Calculated properties

Task: estimate the GW (G0W0@PBE) result for Al2As3Ga (I-4m2, #119).
Answer: calculated band gap Eg 1.92 eV

Task: estimate the PBE0 result for AlAs3Ga2 (I-4m2, #119) (+2.25% uniaxial deformation along [100], cell otherwise fixed).
Answer: calculated band gap Eg 2.04 eV

Q: What does PBE give for gold(I) sulfide (Pn-3m, #224) (pressure: 1 GPa)?
A: The calculated band gap Eg is 1.92 eV.

Q: What does PBE0 give for ScAlN2 (P3m1)?
A: The calculated band gap Eg is 5.26 eV.

When AlN (P63mc) is measured, the band gap is 5.9 eV (hexagonal, 293 K).
Task: estimate the PBE result for w-aluminum nitride.
Answer: calculated band gap Eg 4.00 eV

Measurements on unstrained LaS (Fm-3m) find a band gap of 0 eV (a metal, no gap).
Q: What does optB88-vdW give for rock-salt lanthanum monosulfide (Fm-3m, #225) (-2% (001) biaxial strain)?
A: The calculated band gap Eg is 0.00 eV.

Q: What does PBEsol give for rubidium dichloroiodide (R-3m, #166) (with the lattice vectors of CsICl2)?
A: The calculated band gap Eg is 2.09 eV.

Task: estimate the PBEsol result for OsRu2Ti3 (P-3m1, #164).
Answer: calculated band gap Eg 0.00 eV

Task: estimate the HSE06@PBE result for double perovskite barium zinc tungstate.
Answer: calculated band gap Eg 4.87 eV

When CdTe (F-43m) is measured, the band gap is 1.5 eV (sphalerite, at Γ).
Q: What does r2SCANh give for zinc-blende cadmium telluride (F-43m, #216)?
A: The calculated band gap Eg is 1.77 eV.

As measured, unstrained SrS (Fm-3m) has a band gap of 4.1 eV (298 K).
Task: estimate the GW (G0W0@LDA) result for rock-salt strontium sulfide (+3.6% biaxial (001) strain at constant perpendicular cell length).
Answer: calculated band gap Eg 4.13 eV

When GaAs0.5P0.5 (alloy, F-43m) is measured, the band gap is 2.0 eV (300 K).
Task: estimate the HSE06@PBE result for CuAu-ordered GaAs0.5P0.5 (P-4m2, #115).
Answer: calculated band gap Eg 1.84 eV

Task: estimate the GW (G0W0@PBE) result for antifluorite lithium selenide (uniaxial strain ∥ [001]: -1.6%).
Answer: calculated band gap Eg 4.30 eV

Experiment gives HgSe (F-43m) a band gap of 0.0 eV (zero-gap material).
Q: What does SCAN give for zinc-blende HgSe (F-43m)?
A: The calculated band gap Eg is 0.00 eV.

Measurements on KBiS2 (R-3m) find a band gap of 1.55 eV (powder, diffuse reflectance).
Task: estimate the mBJ result for KBiS2 (R-3m).
Answer: calculated band gap Eg 2.27 eV

Task: estimate the HSE06@PBE result for BGaP2 (R3m, #160) (uniaxial strain ∥ [11-20]: +3%).
Answer: calculated band gap Eg 0.90 eV

When Lu2Si2O7 (C2/m) is measured, the optical gap is 7.15 eV (10 K, exciton peak in synchrotron VUV luminescence excitation).
Task: estimate the HSE06@PBE result for thortveitite-type lutetium pyrosilicate.
Answer: calculated band gap Eg 6.64 eV

In the lab, unstrained CsAu (CsCl type, Pm-3m) shows an optical gap of 2.6 eV (298 K).
Task: estimate the HSE06 result for cesium auride (Pm-3m, #221) (+1% biaxial (001) strain at constant perpendicular cell length).
Answer: calculated band gap Eg 1.04 eV

Measurements on GaNbNi2 (Fm-3m) find a band gap of 0 eV (Heusler, a metal, no gap).
Task: estimate the r²SCAN result for L21 GaNbNi2.
Answer: calculated band gap Eg 0.00 eV

Measurements on Mg0.5Zn0.5O (alloy, P63mc) find a band gap of 4.5 eV (film).
Q: What does PBEsol+D3(BJ) give for ordered Mg0.5Zn0.5O (P-6m2, #187)?
A: The calculated band gap Eg is 1.01 eV.

In experiments on In0.5Ga0.5N (alloy, wurtzite, P63mc), the band gap is 1.75 eV (film, 295 K, optical absorption).
Q: What does HSE06@PBE give for ordered In0.5Ga0.5N (P-4m2, #115) (+2% (110) biaxial strain)?
A: The calculated band gap Eg is 1.14 eV.

Experimentally, Al0.5In0.5N (alloy, wurtzite, P63mc) has an optical gap of 2.56 eV (film, sputtered on sapphire, degenerate n-type 10^20-10^21 cm-3, Burstein-Moss shifted).
Task: estimate the PBEsol result for InAlN2 (R3m) (+1.5% biaxial strain in the (0001) plane).
Answer: calculated band gap Eg 0.84 eV

Q: What does GFN1-xTB (tight binding) give for AsB3N2 (I-4m2, #119) (-3% uniaxial deformation along [100], cell otherwise fixed)?
A: The calculated band gap Eg is 2.66 eV.

When unstrained BeTe (F-43m) is measured, the band gap is 2.8 eV (indirect).
Task: estimate the HSEsol result for zinc-blende beryllium telluride (+1.6% biaxial (001) strain at constant perpendicular cell length).
Answer: calculated band gap Eg 2.49 eV

Experiment gives BP (F-43m) at ambient pressure a band gap of 2.1 eV (indirect).
Q: What does HSE06 give for wurtzite BP (P63mc) (at 3 GPa)?
A: The calculated band gap Eg is 1.59 eV.

Task: estimate the WC result for Li2MgIn (Fm-3m).
Answer: calculated band gap Eg 0.00 eV

Q: What does PBE0@PBE give for luzonite-type In0.25Ga0.75P?
A: The calculated band gap Eg is 2.68 eV.

Q: What does r²SCAN give for B2NP (P3m1, #156) (uniaxial strain ∥ [1-100]: +2.4%)?
A: The calculated band gap Eg is 0.46 eV.

Task: estimate the PBE result for AlN2Nb (P3m1, #156) (with the lattice vectors of WAlN2).
Answer: calculated band gap Eg 0.00 eV

Measurements on unstrained AgInO2 (α, delafossite, R-3m) find a band gap of 1.9 eV.
Q: What does PBEsol give for delafossite silver indium oxide (R-3m, #166) (+0.5% (0001) biaxial strain)?
A: The calculated band gap Eg is 0.29 eV.

In experiments on C (phase not stated), the band gap is 5.47 eV (indirect).
Task: estimate the PBEsol+SOC result for lonsdaleite (carbon).
Answer: calculated band gap Eg 3.07 eV

In experiments on unstrained ZnS (zincblende, F-43m), the band gap is 3.66 eV (300 K).
Task: estimate the HSE06@PBE result for cubic zinc sulfide (uniaxial strain ∥ [110]: +2%).
Answer: calculated band gap Eg 3.31 eV